Calculated properties

Ti2Nb5Mo (space group I4/mmm, no. 139) by HSE03+SOC → N(E) within ~0.4 eV of E_F 1.210 states/eV per atom
PdAu (space group C2/m), neutral O interstitial, 36-atom cell by HSE06 → N(E) within ~0.4 eV of E_F 0.398 states/eV per atom
plutonium(III) oxysulfide (Pu2O2S) (space group P-3m1, no. 164), (11-20)-oriented surface, 7.6 Å thick layer by PBEsol+SOC (remark: doubtful) → E_vac − E_F 2.85 eV
Pd7CuP2 (space group Fmmm, no. 69), Au at the Pd position (12-fold site), 1 out of 21 by r2SCAN → a-axis lattice constant 5.547 Å, b-axis lattice constant 5.551 Å, unit cell dimension c 19.31 Å, average bond length at the dopant site (12 nearest neighbors) 2.791 Å, relative change in volume per atom 0.620 %
RhPdIn2 (space group P4/mmm, no. 123), Sn at the In position, 1 out of 16 by PET-OMat-S (machine-learned potential) → substitution energy 0.16 eV
AlSiP3 (space group Pnma), (001) surface, 6.1 Å film by LDA (remark: doubtful: it includes the strain energy of another functional's geometry) → surface energy per unit area 0.58 J m-2
HfMoSb (space group I4/mmm) by r2SCAN → a-axis lattice constant 4.370 Å, unit cell dimension c 13.26 Å
MnCoPd3Ni3 (space group P4mm, no. 99), Zn at the Ni position (next to 2 Co, 2 Mn, 6 Ni and 2 Pd), 1 out of 12 by PBEsol → N(E) within ~0.4 eV of E_F 1.136 states/eV per atom, spin polarisation near the Fermi level -46.14 %, total spin magnetic moment of the cell 32.1 Bohr magnetons, maximum atom-resolved spin moment 3.491 Bohr magnetons
HfTe2Cl2 (space group C2/m, no. 12), (001)-oriented surface, 12.9 Å thick layer by HSE06 → calculated E_g^dir 1.095 eV
Ir2AuZn3 (space group P4/mmm, no. 123) by PET-MAD-S 1.6 (machine-learned potential) → lowest ω_opt(Γ) (< 0 if imaginary) 75.77 cm⁻¹
Sr2PtAl (space group R3m) by SG4 → N(E) within ~0.4 eV of E_F 0.820 states/eV per atom
WC-type NbN (space group P-6m2) by PBEsol (remark: doubtful: it relaxed to a cell whose proportions differ from the given one's by over 8%) → bulk modulus B 339 GPa [experiment: NbN (hexagonal epsilon-NbN, P63/mmc): bulk modulus 373.3 GPa (ceramic, 300 K, ultrasonic interferometry)]
Zr2GaN (space group R3m, no. 160), (11-20)-oriented surface, 4.8 Å thick layer by HISS → E_vac − E_F 3.40 eV
HgZn2O3 (space group Fdd2, no. 43), (010)-oriented surface, 5.1 Å thick layer by HSE06 → conduction band minimum below the vacuum level 3.38 eV
MgPd6Ga8 (space group R-3, no. 148), (0001)-oriented surface, 10.3 Å thick layer by HSE06 (remark: doubtful: it includes the strain energy of another functional's geometry) → surface energy per unit area 1.23 J m-2
PaCl4 (space group I41/amd), (001) surface, 9.4 Å film by PBEsol (remark: doubtful) → E_vac − E_F 4.50 eV
Y3Sc4AlN8 (space group P2, no. 3), neutral Sc-on-Y antisite defect (site 3 of 3), 32-atom supercell by TPSSh → calculated widest band gap in the vicinity of the Fermi level 0.830 eV, calculated highest occupied to lowest unoccupied eigenvalue gap 0.830 eV
1T-tin diselenide (space group P-3m1, no. 164), Zn at the Sn position, 1 out of 9 by PET-OMat-S (machine-learned potential) (remark: doubtful: it includes the strain energy of another functional's geometry) → substitution energy 1.36 eV
Pb4Cd3Te2SSe4 (space group Cm) by r2SCAN → volume per atom 28.7 A^3/atom
Cu3AgBi2O8 (space group P-1, no. 2) by HSE03 → magnetic moment 0.14 μ_B/atom
hexagonal tungsten carbide by LDA → N(E) within ~0.4 eV of E_F 0.172 states/eV per atom
LuClBr2 (space group C2/m, no. 12) by r2SCAN+D3(BJ) → volume per atom 32.0 A^3/atom
Sc3Co2Ga (space group P4/mmm, no. 123) by PBEsol → N(E) within ~0.4 eV of E_F 0.562 states/eV per atom, spin polarisation near the Fermi level 10.68 %, maximum atom-resolved spin moment 0.515 Bohr magnetons
Ga2BP3 (space group P3m1, no. 156), neutral B vacancy (site 2 of 2), 48-atom supercell by MS1 (remark: doubtful: the moment doesn't fit the electron count, so bands are partly filled on this k-mesh) → total spin magnetic moment of the cell 0.556 Bohr magnetons, maximum atom-resolved spin moment 0.066 Bohr magnetons